Computed values

At the r²SCAN+U level, Na2Al2Ti2O7 in P1, no. 1 shows a computed E_g of 1.27 eV.
At the r2SCAN meta-GGA level, LiAl4 in F-43m, no. 216 shows a mean atomic volume of 21.7 Å³ per atom.
At the HSE06 hybrid DFT level, quartz-type boron arsenate shows a computed E_g of 6.65 eV.
At the r²SCAN+rVV10 level, CsNa2BP2 in I4/mmm, no. 139 shows a total magnetic moment per atom of 0.00 μ_B/atom.
According to PBEsol+DMFT at 600 K, paramagnetic, LaCu3Ni4O12 in Im-3 (double counting: following, kelvin: 600) has a DMFT spectral gap in the paramagnetic state of 0.0 eV, a m*/m_DFT from DMFT of 2.1, a Sommerfeld parameter γ per f.u. in dynamical mean-field theory (DMFT) of 52.7 mJ/(mol K²), a largest long-lived local moment along one axis in paramagnetic DMFT of 0.5 μ_B and a max. local √⟨m_z²⟩ (DMFT) of 1.36 μ_B.
According to r2SCAN meta-GGA, WMn6Ir6 in I4/mmm, no. 139 has a total magnetic moment per atom of 0.00 μ_B/atom.
At the r²SCAN+U level, V7O8 in I-42m, no. 121 shows a density of 5.23 g cm⁻³ and a DOS(E_F) of 0.399 per eV per atom.
According to r2SCAN meta-GGA, TlFe2S2 in Cmcm, no. 63 has a computed smallest direct gap of 0.32 eV.
At the r2SCAN meta-GGA level, CsPbO(CO3) in P-6 shows a formation energy per atom of -1.49 eV per atom.
According to r²SCAN+rVV10, zinc-blende ZnTe has a bulk modulus of 52 GPa. When it is measured, the bulk modulus is 51 GPa (cubic ZnS type, mean cation polyhedral modulus, equals crystal's by symmetry).
At the r2SCAN meta-GGA level, RbP3O8 in P-3, no. 147 shows a mean atomic volume of 13.0 Å³ per atom.
According to r2SCAN meta-GGA, Ca2ReTcO6 in P21/c has a density of 6.57 g cm⁻³ and an E_coh per atom of 5.88 eV per atom.
At the DFT (PBE) level, rock-salt vanadium monocarbide shows an elastic shear modulus of 214 GPa and an E of 521 GPa. Experimentally, it has a shear modulus of 159 GPa and a Young's modulus of 418 GPa (nanoindentation).
At the r²SCAN+rVV10 level, Ti2Nb4C in C2/m, no. 12 shows a density of 7.21 g cm⁻³, an E_coh per atom of 6.65 eV per atom and a DOS(E_F) of 0.98 per eV per atom.
According to AFQMC on cohesion (against r²SCAN), LiAgF4 in C2/m, no. 12 has a change in cohesive energy on going from DFT to auxiliary-field QMC of -0.17 eV per atom.
According to r²SCAN+U+rVV10, CsCrNbCl6 in Cc has a maximum local magnetic moment of 3.34 μ_B and a magnetisation μ_0M of 0.00 T.
According to r2SCAN meta-GGA, rubidium hexafluorohafnate (Rb2HfF6) in Fm-3m, no. 225 has a mean atomic volume of 18.9 Å³ per atom. As measured, Rb2HfF6 (P-3m1) has a volume of 17.43 Å³/atom (diffraction).
According to DFT (PBE), 3R delafossite YCuO2 has a total magnetic moment per atom of 0.00 μ_B/atom.
At the r2SCAN meta-GGA level, La6CoSi3 in C2/m shows a DOS(E_F) of 0.61 per eV per atom.
According to r2SCAN meta-GGA, Na3CuMn2Te4 in Cm, no. 8 has an E_hull (compound itself excluded from the hull) of 44 meV/atom.
At the r2SCAN meta-GGA level, strontium magnesium disilicate (Sr2MgSi2O7) in P-1, no. 2 shows a density of 3.97 g cm⁻³, an E_hull (compound itself excluded from the hull) of 55 meV/atom and an E_coh per atom of 6.07 eV per atom.
According to DFT (PBEsol), Zr2Ir6B in Fm-3m has a total magnetic moment per atom of 0.00 μ_B/atom.
According to r2SCAN meta-GGA, europium(III) oxychloride (EuOCl) in R-3m, no. 166 has a total magnetic moment per atom of 2.00 μ_B/atom.
At the HSE06 hybrid DFT level, rubidium hexafluorogermanate (Rb2GeF6) in P-3m1, no. 164 shows a total magnetic moment per atom of 0.00 μ_B/atom.
At the r²SCAN+U level, vanadium dichloride (VCl2) in Fd-3m, no. 227 shows a mean atomic volume of 22.5 Å³ per atom.
At the DFT (PBE) level, PbHfF7 in Pm, no. 6 shows a density of 5.55 g cm⁻³, an E_hull (compound itself excluded from the hull) of 31 meV/atom and an E_coh per atom of 4.91 eV per atom.
According to r2SCAN meta-GGA, LiSi2BO6 in I-4 has a formation energy per atom of -2.78 eV per atom.
At the r2SCAN meta-GGA level, LiLuOF2 in P4/nmm, no. 129 shows a density of 7.11 g cm⁻³, an E_hull (compound itself excluded from the hull) of 57 meV/atom and an E_coh per atom of 5.80 eV per atom.
According to r²SCAN+rVV10, iron(III) oxybromide (FeOBr) in Pmmn, no. 59 has a mean atomic volume of 17.8 Å³ per atom.
According to HSE06 hybrid DFT, AlAsO3 in Pnma has a computed smallest direct gap of 4.96 eV.
At the r2SCAN meta-GGA level, CrP2 in C2/m shows a total magnetic moment per atom of 0.00 μ_B/atom.
According to DFT (PBE), Ir9Sn5B4 in P-62m, no. 189 has a formation energy per atom of -0.24 eV per atom.